Calculated properties

* NaSrCaSi4O10F (P-1): HSE06 calculated band-gap energy 6.7 eV
* Sc₄FeGa₁₂ (Im3̄m): r2SCAN calculated band-gap energy 0.0 eV
* Pd₃Sb (Pmma): r2SCAN calculated band-gap energy 0.0 eV
* LiNb₇O₁₂ (P2₁/c): r2SCAN calculated band-gap energy 0.2 eV
* Cs₂Zn₃GeSb₄ (Ibam): r2SCAN calculated band-gap energy 0.0 eV
* Hg₄BeTe₅ (I4̄): G0W0 with spin-orbit coupling calculated band-gap energy 0.4 eV
* rock-salt MgS: HSE06 calculated band-gap energy 3.8 eV
* BiAsSe₃ (Pnma): HSE06+D3 calculated band-gap energy 1.1 eV
* Y₃Mo(PO₄)₄ (P1): r2SCAN calculated band-gap energy 2.7 eV
* CuAlTe2 (I-42d): an optimally tuned hybrid with spin-orbit coupling calculated band-gap energy 2.2 eV [measured: band gap 2.06 eV (approximate)]
* RbYS₂ (R3̄m): r2SCAN calculated band-gap energy 2.7 eV [measured: RbYS2 (R-3m): band gap 4.04 eV (doped, band edge in photoluminescence excitation)]
* Ba2Zn2ClF7 (P21/m): HSE06 calculated band-gap energy 6.2 eV
* ZnGeTeO₆ (P312), start: r²SCAN: GW (G0W0 from r2SCAN) calculated band-gap energy 4.6 eV
* CNSF₅ (Pnma): DD-RSH-CAM calculated band-gap energy 11.5 eV
* NaSr₂Nb₂O₇ (I4/mmm): r2SCAN calculated band-gap energy 0.0 eV
* Zn2SnGeN4 (Pc): HSE06 calculated band-gap energy 2.2 eV
* Sr₂₃Sn₄VO₃₂ (Cmmm): r2SCANh calculated band-gap energy 1.7 eV
* Ba₂₄RuMo₇O₄₈ (P1̄): HSE06 calculated band-gap energy 1.6 eV
* Sr₂MnAs₂ (Cmc2₁): r2SCAN calculated band-gap energy 1.3 eV
* Pb₁₆Tm₇LuSb₈O₄₈ (C2): r2SCANh (remark: 4f levels left out) calculated band-gap energy 4.0 eV
* GeSiTe₃ (P3̄1m): HSE06 calculated band-gap energy 0.0 eV
* Ga₂Ti₂O₇ (P2/m): r2SCAN calculated band-gap energy 2.7 eV
* Ir6Zn5Si (Immm): r2SCAN calculated band-gap energy 0.0 eV
* GdCrO₄ (I4₁/amd): HSE06 calculated band-gap energy 1.8 eV
* V₂SiO₅ (I4₁/amd): HSE06 calculated band-gap energy 3.0 eV
* Er₂Ni₂Au (Cmmm), NSP calculation: r2SCAN (remark: 4f levels left out) calculated band-gap energy 0.0 eV
* Mg₂TaN₃ (Cmc2₁): r2SCANh calculated band-gap energy 4.2 eV
* RbAg₂SbS₄ (P3₂21): DD-RSH-CAM with spin-orbit coupling calculated band-gap energy 2.4 eV
* B2 NiGa: LDA calculated band-gap energy 0.0 eV
* Ca₃SnTe₄ (Cmmm): HSE06 calculated band-gap energy 2.3 eV
* Th₅PSe₄ (I4/mmm): r2SCAN calculated band-gap energy 0.0 eV
* NaLiCdO₂ (P3m1): HSE06 calculated band-gap energy 2.6 eV